Q: What does r²SCAN give for CdHgCa2S4 in P3m1 (remark: doubtful)?
A: The relative permittivity ε_r (electronic contribution, averaged over directions) is 5.073 and the directionally averaged long-wavelength refractive index is 2.252.

Task: estimate the SevenNet-l3i5 (machine-learned potential) result for Sn2SiGe3 in P3m1 (remark: without LO-TO splitting).
Answer: highest Γ-point phonon frequency 317 1/cm

Task: estimate the SevenNet-0 (machine-learned potential) result for Zn3SSeTe in P3m1.
Answer: second-order elastic constant C44 16.16 GPa, polycrystalline Poisson's ratio ν (Hill average) 0.349, isotropic aggregate V_P 4.033 km s⁻¹, speed of sound (shear waves, polycrystal) 1.944 km s⁻¹ and elastic Debye temperature θ_D 224.6 K

Task: estimate the r²SCAN result for Sc2Se3 in Pnma (+2% biaxial strain in the (100) plane).
Answer: maximum first-shell bond length around scandium 2.865 Å and relative change in the (100) interplanar spacing -1.490 %

Q: What does PBEsol give for KHg in P-1 (+1.5% biaxial strain in the (001) plane)?
A: The atomic volume is 36.5 Å^3/atom.
In experiments on unstrained KHg (P-1), the volume is 36.73 Å³/atom (diffraction).

Q: What does LDA give for InGaSSe in P3m1 (+3.6% biaxial strain in the (0001) plane, other dimensions held)?
A: The elastic strain energy is 20.12 meV per atom and the average in-plane normal stress (+ tensile, − compressive) is 3.626 GPa.

Q: What does PBE+D3(BJ) give for In5Ga3Te3Se5 in Cm (-2% uniaxial strain along [010])?
A: The elastic strain energy is 2.264 meV per atom and the axial stress under uniaxial loading (tensile positive) is -1.207 GPa.

Q: What does PBE give for cubic lead zirconate in Pm-3m?
A: The energy relative to the Amm2 phase is 42.38 meV per atom.

Task: estimate the MACE-MPA-0 (machine-learned potential) result for PbSnNb2O6 in P4/mmm (+1.6% biaxial strain in the (100) plane).
Answer: atomic volume 14.2 Å^3/atom

Task: estimate the PBEsol result for WMoN2 in R3 (+2.4% biaxial strain in the (11-20) plane, other dimensions held).
Answer: DOS within ~0.4 eV of E_F 0.489 states/eV per atom and average in-plane normal stress (+ tensile, − compressive) 20.85 GPa

Task: estimate the PBE result for In6AlSb7 in R3.
Answer: length of lattice vector a 12.30 Å, unit cell dimension c 11.39 Å, calculated density 5.237 g/cm^3, average distance from each atom to its closest neighbor 2.810 Å, shortest Al–X distance (X in the first shell) 2.714 Å and maximum first-shell bond length around aluminum 2.718 Å

Q: What does LDA (VWN) give for CsCl-type HgMn in Pm-3m?
A: The magnetization M is 0.00 μ_B/atom.

Task: estimate the PBE result for Cd2SeTe in P3m1 (+3% biaxial strain in the (0001) plane).
Answer: computed lowest direct bandgap 0.207 eV

Task: estimate the MACE-MPA-0 (machine-learned potential) result for Pt4CuAl3 in P3m1.
Answer: atomic volume 14.9 Å^3/atom

Q: What does PBEsol give for Ba2ZrTiO6 in Pmm2 (remark: doubtful: it includes the strain energy of another functional's geometry)?
A: The enthalpy of formation is -3.27 eV per atom.

Q: What does PBE give for a freestanding sheet of MoTe2 (molybdenum ditelluride)?
A: The computed lowest direct bandgap is 1.083 eV.

Task: estimate the MS2 result for Te (tellurium) in Pm-3m (-0.75% biaxial strain in the (110) plane).
Answer: DOS within ~0.2 eV of E_F 0.547 states/eV per atom, elastic strain energy 1.049 meV per atom and average in-plane normal stress (+ tensile, − compressive) -0.530 GPa

Q: What does PBEsol give for SiCO4 in P21 (+0.8% biaxial strain in the (010) plane)?
A: The elastic strain energy is 0.702 meV per atom and the average in-plane normal stress (+ tensile, − compressive) is 1.290 GPa.

Q: What does vdW-DF give for Li3Mg2Bi2 in C2/m?
A: The atomic volume is 25.1 Å^3/atom.

Task: estimate the PBEsol result for MnFeNi2 in I-4m2 (+0.75% uniaxial strain along [100]) (remark: not the ground state; doubtful: the cells may be in different spin or electronic states, so their differences needn't come from the stated change).
Answer: magnetization M 1.76 μ_B/atom

Task: estimate the PET-OMat-S (machine-learned potential) result for W2SiGe3 in Cm (remark: without LO-TO splitting).
Answer: highest Γ-point phonon frequency 416 1/cm

Q: What does LDA give for ReSSe in P63mc?
A: The DOS within ~0.2 eV of E_F is 0.750 states/eV per atom.

Q: What does MACE-MPA-0 (machine-learned potential) give for HgMn2O4 in C2/c (remark: doubtful)?
A: The atomic volume is 13.0 Å^3/atom.

Task: estimate the RPBE result for MgCu2 in Fd-3m.
Answer: atomic volume 15.1 Å^3/atom
In the lab, MgCu2 (Fd-3m) shows a volume of 14.42 Å³/atom (diffraction).

Task: estimate the PBE result for InBPSb in R3m.
Answer: enthalpy of formation 0.11 eV per atom

Task: estimate the PBEsol result for KLiNb2S6 in R32.
Answer: computed bandgap 0.00 eV

Q: What does r2SCAN+rVV10 give for AlBAs2 in Amm2?
A: The atomic volume is 18.2 Å^3/atom.

Task: estimate the PBE result for TaSiC2 in P3m1.
Answer: length of lattice vector a 3.224 Å, unit cell dimension c 16.48 Å, calculated density 7.824 g/cm^3 and average distance from each atom to its closest neighbor 1.974 Å

Task: estimate the r²SCAN result for TaNb2N3 in P-3m1 (at 5 GPa).
Answer: length of lattice vector a 3.108 Å, unit cell dimension c 7.582 Å, calculated density 10.70 g/cm^3, average distance from each atom to its closest neighbor 2.184 Å, shortest Nb–X distance (X in the first shell) 2.202 Å and maximum first-shell bond length around niobium 2.216 Å

Task: estimate the r2SCAN+D3(BJ) result for W4SeS7 in Cm (-1% biaxial strain in the (100) plane).
Answer: atomic volume 18.0 Å^3/atom

Q: What does PBEsol give for GeBiSbTe4 in R3m (remark: doubtful)?
A: The DOS within ~0.2 eV of E_F is 0.212 states/eV per atom.

Task: estimate the PBE result for Ba2InNbO6 in P4/mmm (+0.5% biaxial strain in the (001) plane) (remark: doubtful: the gap is so narrow that the bands may be inverted).
Answer: electron band mass 0.47 m₀